At the HSE06@PBE level, ordered Mg0.5Zn0.5Br2 [P2/m, No. 10] (same cell size and shape as MgZnCl4) shows a calculated band gap of 4.46 eV. At the HSE06@PBE level, anatase-type SnO2 [I41/amd] shows a calculated band gap of 3.27 eV. Experiment gives SnO2 (P42/mnm) a band gap of 3.47 eV (298 K). At the HSE06@PBE level, Nb2SrBa3O9 [P-3m1, No. 164] shows a calculated band gap of 4.92 eV. According to PBEsol+D3(BJ), Mg2PBr [P3m1] (-3.6% biaxial strain in the (0001) plane) has a calculated band gap of 1.41 eV. According to DFT-PBEsol, CsLiAu2Cl6 [I-4m2] (at 4.5 GPa) has a calculated band gap of 0.00 eV. At the DFT-PBE level, Zr2NbN3 [P-3m1, No. 164] (same cell size and shape as HfZr2N3) shows a calculated band gap of 0.00 eV. According to DFT-PBEsol, barium dititanate [C2, No. 5] has a calculated band gap of 2.11 eV. Experiment gives it a band gap of 3.4 eV (single crystal, optical absorption edge). According to DFT-HSE06, Hf3Sr2BaO9 [P-3m1, No. 164] has a calculated band gap of 5.22 eV. At the SCAN level, rhombohedral Sb [R-3m] (+2.4% uniaxial strain along [0001], other dimensions held) shows a calculated band gap of 0.00 eV. In experiments on unstrained Sb (amorphous), the band gap is 0.1 eV. At the HSE06@PBE level, germanium(IV) nitride [I-43d, No. 220] ((110) biaxial strain, ε = -1.5%) shows a calculated band gap of 3.16 eV. At the vdW-DF2 level, ordered W0.5Mo0.5O3 [P4/mmm, No. 123] shows a calculated band gap of 0.00 eV. According to DFT-PBE, Zn2Mg2S2SeTe [P1, No. 1] has a calculated band gap of 1.44 eV. At the rVV10 level, GaInSSe [P-6m2, No. 187] ((0001) biaxial strain, ε = +2%) (remark: doubtful: the gap is so narrow that the bands may be crossed or inverted) shows a calculated band gap of 0.12 eV. According to HSE06@PBE, ordered Mg0.5Cd0.5Te [R3m, No. 160] (same cell size and shape as MgZnTe2) has a calculated band gap of 2.46 eV. At the DFT-PBE level, B2 iron rhodium [Pm-3m, No. 221] ((001) biaxial strain, ε = -3%) shows a calculated band gap of 0.00 eV. At the TPSS level, ordered PdSi0.25Ge0.75 [Pm, No. 6] (at 5 GPa) shows a calculated band gap of 0.00 eV.